Calculated properties

## orthorhombic ScInSb$_2$Te$_6$ in #44
HISS results
remark: doubtful: it relaxed to a cell whose proportions differ from the given one's by over 8%
theoretical E$_g$^dir: 0.417 eV

## tetragonal Na$_2$Bi$_2$O$_2$SSe in #99, +1.5% strain applied along the [001] axis
LDA results
theoretical E$_g$^dir: 1.338 eV

## ilmenite-type ZnGeO3 in R-3
PBEsol+D3(BJ) results
theoretical E$_g$^dir: 2.517 eV

## trigonal Al$_3$NP$_2$ in #156, (0001) in-plane biaxial strain of -3%, no out-of-plane cell relaxation
B3PW91 results
theoretical E$_g$^dir: 1.237 eV

## rhombohedral Al$_7$P$_3$As$_4$ in #160
PBEsol results
theoretical E$_g$^dir: 1.982 eV

## orthorhombic Al$_2$Ga$_2$P$_2$BiSb in #25
HISS results
theoretical E$_g$^dir: 0.938 eV
G$_H$: 43.45 GPa
isotropic Young's modulus in the Voigt–Reuss–Hill (VRH) scheme: 108.3 GPa
Poisson's ratio from the Hill-averaged bulk and shear moduli: 0.247
longitudinal wave velocity of the polycrystalline aggregate: 5.117 km s⁻¹
polycrystalline transverse sound velocity: 2.967 km s⁻¹

## tetragonal ordered Sn$_{0.75}$Ge$_{0.25}$O$_2$ in #115
r2SCAN+D3(BJ)-ATM results
theoretical E$_g$^dir: 2.417 eV

## cubic Ra$_2$ZrSnO$_6$ (radium zirconium tin oxide) in #225
LC-ωPBE results
theoretical E$_g$^dir: 11.24 eV

## cubic Sr$_2$TlTaO$_6$ (strontium thallium tantalum oxide) in #225
DD-r2SCANH results
theoretical E$_g$^dir: 5.597 eV

## monoclinic HfSn$_2$S$_4$Se$_2$ in #8, (001)-plane biaxial strain: +2.4%
HSE06+D3(BJ) results
theoretical E$_g$^dir: 1.302 eV
total energy per atom referenced to zero strain: 11.96 meV per atom
average in-plane stress (tensile positive): 3.387 GPa

## PB3O6 in C2
PBE0 results
theoretical E$_g$^dir: 6.901 eV

## TaGaOCl4 in C2
DD-PBE0 results
theoretical E$_g$^dir: 3.740 eV

## tetragonal BeCu$_2$SiS$_4$ in #121
AM05 results
theoretical E$_g$^dir: 1.581 eV

## tetragonal RbHgF (rubidium mercury fluoride) in #129, with the lattice vectors of CsHgF
HSE06 results
remark: doubtful: it relaxed to a cell whose proportions differ from the given one's by over 8%
theoretical E$_g$^dir: 3.304 eV

## AlB2P2As in Imm2, at 2.5 GPa
r2SCAN results
theoretical E$_g$^dir: 0.534 eV

## tetragonal YNbO$_4$ (yttrium niobium oxide) in #141
rMGGAC results
theoretical E$_g$^dir: 4.754 eV
measured: YNbO4 (monoclinic fergusonite, C2/c): band gap = 4.56 eV (powder, 300 K, diffuse reflectance)

## rhombohedral Ag$_2$TlBiCl$_6$ (silver thallium bismuth chloride) in #146, (0001)-plane biaxial strain: +3%
WC results
theoretical E$_g$^dir: 2.559 eV

## chalcopyrite ZnGeAs2 in I-42d
PBEsol results
theoretical E$_g$^dir: 0.149 eV
measured: band gap = 1.15 eV

## hexagonal KBC in #194
HSE06 results
theoretical E$_g$^dir: 1.664 eV

## Cs2PtCl2Br2 in #25, (001) plane strained biaxially by -1%
HSE06 results
theoretical E$_g$^dir: 3.369 eV
total energy per atom referenced to zero strain: 0.551 meV per atom
average in-plane stress (tensile positive): -0.219 GPa

## monoclinic ordered Hf$_{0.5}$Zr$_{0.5}$S$_2$ in #12
r2SCAN+D3(BJ) results
theoretical E$_g$^dir: 1.383 eV

## trigonal PbSiTeO$_6$ in #149, with the lattice vectors of PbGeTeO$_6$
r2SCAN results
theoretical E$_g$^dir: 2.792 eV

## tetragonal NOClF$_4$ in #108, at p = 4.5 GPa
DSH results
theoretical E$_g$^dir: 6.553 eV

## Mg4ZnS2Se3 in Imm2, -0.75% biaxial strain in the (001) plane
LDA results
theoretical E$_g$^dir: 2.181 eV

## wurtzite CdTe, (11-20)-plane biaxial strain: +3%
HSE06 results
theoretical E$_g$^dir: 1.222 eV
total energy per atom referenced to zero strain: 12.52 meV per atom
average in-plane stress (tensile positive): 1.886 GPa
measured: CdTe (P63mc): band gap = 1.47 eV (film, UV-Vis absorption)

## RbMgH2F in P4/mmm
PBEsol results
theoretical E$_g$^dir: 3.675 eV

## ferroselite (FeSe$_2$)
TPSSh results
theoretical E$_g$^dir: 1.873 eV

## tetragonal Sr$_2$OPo in #129
PBEsol results
theoretical E$_g$^dir: 1.694 eV

## SnSTe in I212121, -1% uniaxial strain along [100]
DD-RSH-CAM+SOC results
theoretical E$_g$^dir: 2.201 eV

## monoclinic LaLuNb$_2$O$_8$ (lanthanum lutetium niobium oxide) in #8, (001)-plane biaxial strain: +1%
HSE06 results
theoretical E$_g$^dir: 4.519 eV

## monoclinic GaAlS$_3$ (gallium aluminum sulfide) in #9
HSE06 results
theoretical E$_g$^dir: 3.363 eV

## MgCd2Hg2Te5 in I-4m2
HSE06 results
theoretical E$_g$^dir: 1.011 eV